According to r²SCAN, Ta substituting for Hf (next to 2 C and 1 N) in Hf4CN (Cmmm) (1 in 16) has a ΔE$_{sub}$ of 0.29 eV. According to HSE06, ordered Cd$_{0.8}$Mg$_{0.2}$S$_{0.6}$Te$_{0.2}$Se$_{0.2}$ (Cm, monoclinic) has a calculated bandgap of 1.82 eV. According to SOGGA, a neutral Se vacancy (next to 3 Sn) in TaSn3S4Se4 (P2/m) (24-atom cell) has a density of states N(E) averaged over approximately E$_{F}$ ± 0.4 eV of 0.277 states/eV per atom. At the r2SCAN+rVV10 level, a (10$\bar{1}$0) slab of Mn$_{3}$Cu$_{4}$Ge$_{2}$ (P$\bar{6}$2m, hexagonal) (12.0 Å film) shows a magnetization M of 1.27 Bohr magnetons per atom. At the r²SCAN level, Se substituting for Cl (site 5 of 6) in Li2AgMnCl6 (P1) (16.7% Se) (remark: doubtful) shows a lattice constant a of 6.325 angstrom, a b of 6.401 angstrom, a cell length c of 6.876 angstrom, an average distance from the dopant site to its 4 nearest neighbors of 2.622 angstrom and a relative change in volume per atom of 1.651 %. According to HSE06, BaRhB (P4/nmm, tetragonal) has a density of states N(E) averaged over approximately E$_{F}$ ± 0.4 eV of 0.406 states/eV per atom. According to HSE06, Sc$_{4}$ZrRh$_{5}$ (P4/mmm, tetragonal) has a calculated bandgap of 0.00 eV. At the HISS level, alpha-cristobalite SiO2 (P41212) shows a calculated min. direct gap of 8.561 eV. Experimentally, SiO2 (P42/mnm) has an optical gap of 8.75 eV (single crystal, 290 K, optical absorption threshold). At the r²SCAN level, a (10$\bar{1}$0) slab of ScAl$_{5}$N$_{6}$ (P31m, trigonal) (14.3 Å film) shows an IP of 6.08 eV. According to PBEsol, AuCoS$_{2}$ (R$\bar{3}$m, rhombohedral) has a Hill shear modulus of 46.50 GPa, a Hill Young's modulus E$_{H}$ of 123.5 GPa, an elastic constant C$_{11}$ of 169.2 GPa, an elastic constant C$_{12}$ of 64.71 GPa and an elastic constant C$_{13}$ of 81.48 GPa. At the PET-MAD-S 1.6 (machine-learned potential) level, neutral Vac$_{\mathrm{Si}}$ (9-fold site) in MgScPt$_{4}$Si$_{2}$ (Amm2, orthorhombic) (24-atom cell, from the pure elements) shows a defect formation energy of 2.09 eV. According to SevenNet-0 (machine-learned potential), Ti$_{\mathrm{Ag}}$ in silver aluminum disulfide (AgAlS$_{2}$) (P3m1, trigonal) (1 in 9) has a ΔE$_{sub}$ of -1.09 eV. At the r2SCAN+SOC level, a (100) slab of Hf$_{5}$TiN$_{5}$ (C2/m, monoclinic) (4.7 Å film) (remark: doubtful: it includes the strain energy of another functional's geometry) shows an E$_{surf}$ of 3.14 J/m². According to LDA, LuNiPb (P$\bar{6}$2m, hexagonal) has a density of states N(E) averaged over approximately E$_{F}$ ± 0.4 eV of 0.436 states/eV per atom. At the LDA level, neutral In$_{\mathrm{i}}$ in InCoSb (F$\bar{4}$3m, cubic) (24-atom cell, from the pure elements) (remark: doubtful: it includes the strain energy of another functional's geometry) shows a defect formation energy of 2.02 eV. According to r²SCAN, a (311) slab of L12 TiPd$_{3}$ (4.7 Å film) has a density of states N(E) averaged over approximately E$_{F}$ ± 0.2 eV of 0.570 states/eV per atom. At the HSEsol+SOC level, the (110) surface of Pb5S3Se2 (C2/m) (8.0 Å film) shows a calculated min. direct gap of 1.128 eV. According to PBEsol, P$_{\mathrm{O}}$ (next to 2 Ta) in cubic pyrochlore calcium pyrotantalate (1 in 28) has a ΔE$_{sub}$ of 8.09 eV. According to HSE06, a (100) slab of RhPt$_{8}$Pd$_{2}$ (C2/m, monoclinic) (20.3 Å film) has a density of states N(E) averaged over approximately E$_{F}$ ± 0.2 eV of 1.120 states/eV per atom. At the PBEsol level, neutral Fe$_{\mathrm{i}}$ in ThFe$_{2}$Si$_{2}$ (I4/mmm, tetragonal) (25-atom cell, from the pure elements) shows a defect formation energy of 2.13 eV. According to PBEsol, a neutral S vacancy (next to 1 Cr and 2 In) in a sheet of InCrS3 (20-atom cell) has a net spin magnetic moment per cell of 12 μ_B and a maximum site-projected spin moment of 2.739 μ_B. According to PBEsol, Nb$_{2}$CrRuN$_{2}$ (P4mm, tetragonal) has a density of states N(E) averaged over approximately E$_{F}$ ± 0.4 eV of 0.770 states/eV per atom. According to r²SCAN, Ta$_{4}$PdIr$_{11}$ (Ama2, orthorhombic) (far pair) has a d$_{min}$(Pd–Pd) of 4.788 angstrom. At the r²SCAN level, W$_{3}$Si$_{5}$C$_{8}$ (Cm, monoclinic) shows a lattice constant a of 19.81 angstrom, a b of 3.185 angstrom and a cell length c of 5.881 angstrom.